DFT results

At the DFT-r2SCAN level, Pd3Au2H (space group Imm2) shows a ΔE_f of -0.10 eV per atom.
According to DFT-r2SCAN, a (001) slab of TiVFe6 (space group P4/mmm) has a specific surface energy of 2.61 J m⁻².
According to DFT-r2SCAN, La5IrSe4 (space group I4/m) has a ΔE_f of -1.98 eV per atom.
At the perturbation theory (r2SCAN) level, HgAlSbTe (space group R3m) shows an ε_inf specified in the AMSET settings of 11.6.
According to DFT-r2SCAN, Ti3Pd4Zn4 (space group Immm) has a B_0 of 150 GPa.
At the r2SCAN+rVV10 level, the (201) surface of InSbSe (space group Pnma) (remark: may be polar) shows a specific surface energy of 0.60 J m⁻².
At the DFT-r2SCAN level, LiAsTeO6 (space group P-31c) shows a modulus of elasticity in shear of 42 GPa and an elastic modulus of 108 GPa.
According to Boltzmann transport at a constant relaxation time (r2SCAN's bands fitted to HSE06's, with spin-orbit coupling), Rb2Te3 (space group Pnma) (temperature: 600, bands: hse06, doping: 19) has a thermoelectric power from the band structure alone for 10¹⁹ holes/cm³ at 600 K of 481 μV/K, a conductivity mass of holes (p = 10¹⁹ cm⁻³, T = 600 K) of 1.73 mₑ, a Fermi surface complexity factor at a hole concentration of 10¹⁹ cm⁻³ and 600 K of 1.3, a peak thermoelectric power factor (PF) for holes at 600 K with a constant relaxation time of 10 fs of 16.5 μW/(cm K²), a best-axis power factor S²σ at optimal hole doping at 600 K for a relaxation time of 10 fs of 26.1 μW/(cm K²) and a peak σS² along the most favourable axis relative to σS² along the least favourable axis at equal p-type doping (600 K) of 9.1.
At the r2SCAN+rVV10 level, a (10-10) slab of Sc4SbTe3 (space group P63/mmc) shows a specific surface energy of 0.85 J m⁻².
At the DFT-r2SCAN level, MnCo6Si (space group Amm2) shows a modulus of elasticity in shear of 102 GPa and an elastic modulus of 261 GPa.
According to r2SCAN, of the electrons alone, at long wavelengths, Pb2Ti3O8 (space group C2/m) has a Δn of 0.160 and an index of refraction of 2.363.
At the r2SCAN, static, by perturbation theory level, ScAlCO (space group P63mc) shows a static-limit second-order nonlinear coefficient d for identical polarisations at the optimum orientation of 28.82 pm/V and a static powder SHG coefficient of 16.95 pm/V.
At the DFT-r2SCAN level, a (211) slab of Cu8Ga (space group I4/mmm) shows a specific surface energy of 1.65 J m⁻².
According to DFT-r2SCAN, La2Pt2O7 (space group Fd-3m) has a magnetization M of 0.00 μ_B/atom.
At the DFT-r2SCAN level, Zn2GaO2N (space group Cmc21) shows a B_0 of 164 GPa.
According to DFT-r2SCAN, Zn3Te2Se (space group Cc) has an average volume per atom of 26.5 Å^3/atom.
At the DFT-r2SCAN level, a (111) slab of Zr5Al3 (space group I4/mcm) shows an electron work function of 3.86 eV. When Zr5Al3 (phase not stated) is measured, the work function is 3 eV (1550 K, approximate).
At the r2SCAN+U level, β-iron(II) molybdate shows a ΔE_f of -1.84 eV per atom. In the lab, it shows a formation enthalpy of -1060 kJ/mol (298 K, Kubaschewski's thermochemical tables).
According to r2SCAN+rVV10, CaPtO3 (space group Cmcm) has a magnetization M of 0.00 μ_B/atom.
At the r2SCAN, Reuss's bound at 300 K level, TaV2C2 (space group R-3m) shows a bulk modulus in the Reuss approximation at T = 300 K from the r2SCAN meta-GGA of 244.1 GPa.
According to strained cells' stresses (r2SCAN), Sr4PdO6 (space group R-3c) has a longitudinal elastic stiffness given to AMSET of 177 GPa.
According to linear response in PBEsol, CaTi2N3 (space group P-3m1) has a λ_ep of 0.64.
At the DFT-r2SCAN level, the (11-22) surface of δ-AuSn (space group P63/mmc) shows an electron work function of 4.43 eV.
According to anisotropic Eliashberg theory in PBEsol, with spin-orbit coupling, Pb2La4Cl3 (space group P-3m1) has a T_c (anisotropic Eliashberg + SOC) of 0.3 K.